crystal  space group  case  functional  remark  result  experimental value
niobium tungsten sulfide NbWS4  -  sheet  r2SCAN meta-GGA  -  work function φ 6.0 eV  -
Co3PtSi4  R3  -  LDA (VWN)  -  N(E) within ~0.2 eV of EF 0.437 states/eV per atom  -
CdSeO4  F-43m  at 1.5 GPa  DFT-LDA  -  CBM effective mass 0.35 mₑ  -
lanthanum lutetium aluminum oxide LaLuAl2O6  R3  (0001)-plane biaxial strain: -0.5%  GGA-PBE  -  average volume per atom 11 Å³ per atom  -
Sr4BiNbO8  C2/m  -  GGA-PBEsol  doubtful: it includes the strain energy of another functional's geometry  enthalpy of formation -2.5 eV/atom  -
gallium(III) nitride  -  under uniaxial strain of +0.5% in the [11-20] direction  GFN1-xTB (tight binding)  -  strain energy 0.151 meV per atom; tension-positive uniaxial stress 0.748 GPa  -
copper aluminum gallium selenide Cu2AlGaSe4  P-3m1  -  PBE+U  -  CBM effective mass 0.11 mₑ  -
strontium aluminum hafnium oxide SrAl6HfO12  C2  (001)-plane biaxial strain: +0.75%  GGA-PBE  -  calculated Eg 3.3 eV  -
half-Heusler titanium cobalt antimonide  F-43m  -  optB88-vdW  -  average volume per atom 17 Å³ per atom  -
rock-salt yttrium monoselenide  Fm-3m  -  PW91  -  average volume per atom 24 Å³ per atom  volume 23.76 Å³/atom (diffraction)
intermetallic MnCoPdCu  Pmm2  -  MACE-MPA-0 (machine-learned potential)  -  polycrystalline shear modulus in the Voigt-Reuss-Hill approximation 66.16 GPa; VRH Young's modulus 172.4 GPa; Voigt-Reuss-Hill Poisson ratio ν_VRH 0.303; longitudinal acoustic velocity (polycrystalline average) 5.127 km s⁻¹; speed of sound (shear waves, polycrystal) 2.727 km s⁻¹; Debye temperature (elastic) 383.4 K  -
sodium silver chloride NaAgCl2  P-3m1  -  GLLB-SC  -  hole effective mass mh* harmonically averaged over directions 1.433 mₑ  -
tin platinum sulfide SnPtS4  P-3m1  -  HSE06 hybrid DFT  -  calculated Eg 1.2 eV  -
beta-tin(IV) nitride  -  -  PET-OMat-S (machine-learned potential)  -  lowest zone-centre optic mode frequency (negative when imaginary) -148.7 cm-1  -
intermetallic Co3PtPd8Ni4  R3m  pressure: 4 GPa  GGA-PBEsol  -  average volume per atom 13 Å³ per atom  -
NaAgTaNbO6  R3  -  MACE-MPA-0 (machine-learned potential)  -  enthalpy of formation -2.4 eV/atom  -
copper platinum chromium fluoride CuPtCrF6  P-31c  -  r2SCAN meta-GGA  -  largest on-site spin moment 2.950 μB  -
yttrium indium nitride YInN2  P4/mmm  (001)-plane biaxial strain: -2%  GGA-PBE  -  average volume per atom 14 Å³ per atom  -
scandium gallium oxide ScGaO3  C2/m  under uniaxial strain of -3% in the [100] direction  GGA-PBE  -  calculated Eg 3.6 eV  -
BaSrF2Cl2  Imma  under uniaxial strain of +0.75% in the [001] direction  r2SCAN meta-GGA  -  average volume per atom 22 Å³ per atom  -
Mg3Se2S  Imm2  -  GGA-PBE  -  average volume per atom 26 Å³ per atom  -
rock-salt YS  Fm-3m  -  SCAN  -  N(E) within ~0.2 eV of EF 0.444 states/eV per atom; average electron speed at the Fermi level 8.941 10⁵ m/s  -
2H-silicon carbide  -  -  GFN1-xTB (tight binding)  without LO-TO splitting  maximum zone-center phonon frequency (no LO-TO splitting) 712 cm-1  SiC (3-layer polytype, F-43m): highest zone-centre phonon 795 cm⁻¹ (Raman)
antifluorite rubidium selenide  -  -  GGA-PBEsol  -  lowest zone-centre optic mode frequency (negative when imaginary) 77.78 cm-1; ε∞ (isotropic average) 3.408; n∞ (orientational average) 1.846; birefringence n∥ − n⊥ relative to the optic axis 0.000  -
monoclinic scandium(III) oxide  -  under uniaxial strain of +1.5% in the [001] direction  GGA-PBEsol  -  strain energy 2.167 meV per atom; tension-positive uniaxial stress 4.452 GPa  -
intermetallic Sr3Ca3Au2Hg2  Amm2  (001)-plane biaxial strain: +2%, cell clamped out of plane  GGA-PBEsol  -  mean nearest-neighbor separation 3.206 angstrom; minimum first-shell coordination distance d_min of Sr 3.276 angstrom; distance from Sr to its farthest first-shell neighbor 3.953 angstrom  -
CdTiPAs  R3m  -  PET-MAD-S 1.6 (machine-learned potential)  without LO-TO splitting  maximum zone-center phonon frequency (no LO-TO splitting) 424 cm-1  -
α-titanium  P6_3/mmc  -  GFN1-xTB (tight binding)  -  energy relative to the body-centred cubic (bcc) structure -138.1 meV per atom  -
aluminium oxide  R-3  -  GGA-PBE  -  average volume per atom 9 Å³ per atom  Al2O3 (R-3c): volume 8.50 Å³/atom (diffraction)
Hg2BrI  I4mm  (110)-plane biaxial strain: +3%  r2SCAN meta-GGA  -  CBM effective mass 0.38 mₑ  -
Si7C4Ge3  R3m  pressure: 3 GPa  DFT-LDA  -  N(E) within ~0.4 eV of EF 0.231 states/eV per atom  -
β-lithium aluminide  Fd-3m  -  TPSS  doubtful: the pseudopotential, basis or grid may have caused an error; without LO-TO splitting  maximum zone-center phonon frequency (no LO-TO splitting) 301 cm-1  -